compound  symmetry  case  theory  remark  ionization energy [eV]  measured
SnGeSeTe  P4mm  (110) surface, 8.9 Å film  DFT (PBEsol)  -  4.47  -
alpha-tin(II) oxide  -  sheet, thickness 1 layer  PBE+D3(BJ)  -  5.40  SnO (P4/nmm): ionisation energy 4.65 eV (film, p-type, measured in air, photoelectron spectroscopy in air)
aluminum orthotantalate (001) surface  C2/m  slab thickness = 12.4 Å  DFT (PBE)  -  6.83  -
MoAsF  R3m  sheet, thickness 1 layer  PBE+D3(BJ)  doubtful  5.72  -
TiO2  Pnma  (001) surface, 13.6 Å film  DFT-LDA  -  6.81  TiO2 (P42/mnm): ionisation energy 7.36 eV (single crystal, (001) face, photoelectron spectroscopy)
plumbous bromide  P63mc  sheet, 2 ML  DFT (PBEsol)  -  6.71  -
InSb2S4Cl  C2/m  sheet, thickness 1 layer  DFT-LDA  -  6.18  -
InGaAlN3 (001) surface  P21  slab thickness = 14.6 Å  SCAN  -  6.30  -
BaSnF4  P4/nmm  sheet, 1 layer  HSE06@PBE  -  6.37  -
PbGe3 (11-20) surface  P3m1  slab thickness = 4.2 Å  DFT (PBE)  -  4.57  -
ilmenite-type magnesium metastannate (11-20) surface  R-3  slab thickness = 7.9 Å  DFT (PBE)  -  6.80  -
Cd3Hg2SeTe4  I-4m2  (100) surface, 9.3 Å film  r2SCAN meta-GGA  -  5.41  -
MnBi2Se2Te2  R3m  sheet, 2 ML  DFT-LDA  doubtful  4.32  -
antifluorite sodium monosulfide (111) surface  -  slab thickness = 15.1 Å  r2SCAN meta-GGA  -  4.18  -
barium hydride chloride  -  (100) film, ca. 9 Å thick, outermost barium exchanged for calcium  LAK  -  6.32  -
MgSiP2  Pna21  (010) surface, 4.0 Å film  HSE06@PBE  -  6.41  -